FeKSe2 (C2/c)
functional: r²SCAN
largest atomic spin magnetic moment: 3.335 Bohr magnetons
experimental value: ordered moment 3 μB (powder, for Fe, neutron diffraction)

InBi2SbS2Te4 (Pm), freestanding sheet, 2L
functional: PBE+D3(BJ)
remark: doubtful
E_vac − E_VBM: 4.94 eV

AlScCl6 (R-3)
functional: MS2
remark: doubtful: it includes the strain energy of another functional's geometry
ΔHf: -1.89 eV atom⁻¹

(1 0 0)-oriented GeSc2S4 surface (I-4m2), 5.2-Å-thick slab
functional: PBEsol
E_vac − E_VBM: 5.02 eV

(0 0 1)-oriented rock-salt lutetium nitride surface, 11.7-Å-thick slab
functional: TPSS
electron affinity (EA): 3.04 eV

InGa2P2As (Imm2)
functional: HSE06@PBE
calculated minimum direct band gap: 1.186 eV

NbSSe (P63mc), freestanding sheet, 2L
functional: PBE+D3(BJ)
remark: doubtful
work function: 5.62 eV

W4SeS7, neutral S vacancy (site 3 of 3) in a sheet, 36-atom cell, from the pure elements
functional: PET-MAD-S 1.6+D3(BJ) (machine-learned potential)
formation enthalpy: 3.43 eV

(0 1 0)-oriented HgCd2STe2 surface (Imm2), 6.7-Å-thick slab
functional: r²SCAN
average nearest-neighbor distance ⟨dNN⟩: 2.664 Å
height difference between the highest and lowest nuclei in the film: 5.070 Å
min. internuclear distance: 2.529 Å

(1 0 1)-oriented lithium magnesium nitride surface (P42/mmc), 8.6-Å-thick slab
functional: HSE06@PBE
calculated minimum direct band gap: 2.152 eV
experimental value: bulk LiMgN (alloy, Fm-3m): band gap 3.3 eV

3R-WS2 (R3m)
functional: r2SCAN+rVV10
calculated bandgap energy: 1.16 eV
experimental value: optical gap 2.07 eV (3R)

CoNiAs2 (P-3m1), (11-20) surface, 7.2 Å film
functional: PBEsol
work function: 4.87 eV

K2BrCl (P4/mmm)
functional: HSE06@PBE
calculated largest Eg near the Fermi energy: 5.651 eV
calculated occupied-unoccupied gap: 5.651 eV

(0 1 0)-oriented AlGaSb2 surface (Pmc21), 22.7-Å-thick slab
functional: HSE06@PBE
calculated bandgap energy: 1.06 eV

InGaS2 (R3m), neutral S vacancy (next to 3 In), 28-atom cell, from the pure elements
functional: PBE+D3(BJ)
formation enthalpy: 1.90 eV

bcc tungsten
functional: PBEsol
lattice parameter a: 3.155 Å
experimental value: a = 3.165 Å (bcc, 298 K)

(11-20)-oriented GeSiCSn surface (R3m), 5.7-Å-thick slab
functional: PBEsol
electronic density of states near the Fermi level (within about 0.2 eV): 0.487 states/eV per atom

Al2PAs (P3m1), (11-20) surface, 11.8 Å film
functional: GLLB-SC
calculated minimum direct band gap: 2.889 eV

Mn2LaGe2 (I4/mmm), substitutional Al on the Ge site (Al_Ge), 1 of 10 replaced
functional: PBEsol
electronic density of states near the Fermi level (within about 0.4 eV): 0.716 states/eV per atom
spin polarization near the Fermi level: -24.39 %
net spin magnetization integrated over the cell: 19.21 Bohr magnetons
largest atomic spin magnetic moment: 2.029 Bohr magnetons

HfGeZrTiO8 (P2)
functional: PBEsol+U
remark: doubtful
electron effective mass m*: 1.13 m_0

Ca4Bi2O (I4/mmm)
functional: SevenNet-0 (machine-learned potential)
atomic volume: 27.2 Å³ per atom

HfZrS4 (P21/m), sheet, 2 layers
functional: PBE+D3(BJ)
E_vac − E_VBM: 6.33 eV

(11-20)-oriented Ti3ZrN4 surface (R-3m), 4.6-Å-thick slab
functional: r²SCAN
work function: 2.98 eV

GaAl3Pb2O8 (P1)
functional: PBEsol
calculated bandgap energy: 3.79 eV

FeGa3 (P42/mnm), neutral Fe vacancy, 32-atom cell
functional: PBE
remark: doubtful: the moment doesn't fit the electron count, so bands are partly filled on this k-mesh
net spin magnetization integrated over the cell: 1.334 Bohr magnetons
largest atomic spin magnetic moment: 0.634 Bohr magnetons

AlGaAs2 (C222), neutral Cu interstitial (Cu_i), relative to the pure elements, supercell of 24 atoms
functional: PBE
formation enthalpy: 1.68 eV

(1 0 0)-oriented CuAuHf4 surface (C2/m), 5.7-Å-thick slab
functional: revPBE
remark: doubtful: it includes the strain energy of another functional's geometry
γ_surf: 2.81 J/m^2

2H β-gallium selenide, freestanding sheet, 1 layer thick
functional: r2SCAN+D3(BJ)
E_vac − E_VBM: 6.06 eV
experimental value: GaSe (phase not stated): ionisation energy 5.4 eV

(1 0 0)-oriented Si3C2Ge surface (Imm2), 8.1-Å-thick slab
functional: r²SCAN
remark: doubtful: it includes the strain energy of another functional's geometry
γ_surf: 1.55 J/m^2

TlSbPBr (R3m)
functional: PBE
calculated bandgap energy: 0.00 eV

Sb2STe2 (R3m), freestanding sheet, 2L
functional: PBE+D3(BJ)
average nearest-neighbor distance ⟨dNN⟩: 2.899 Å
thickness t measured between outermost atomic centres: 16.83 Å
average spacing between adjacent layers: 9.695 Å

(11-20)-oriented GaAlCu2O4 surface (P-3m1), 4.4-Å-thick slab
functional: r2SCAN+D3(BJ)-ATM
electron affinity (EA): 3.51 eV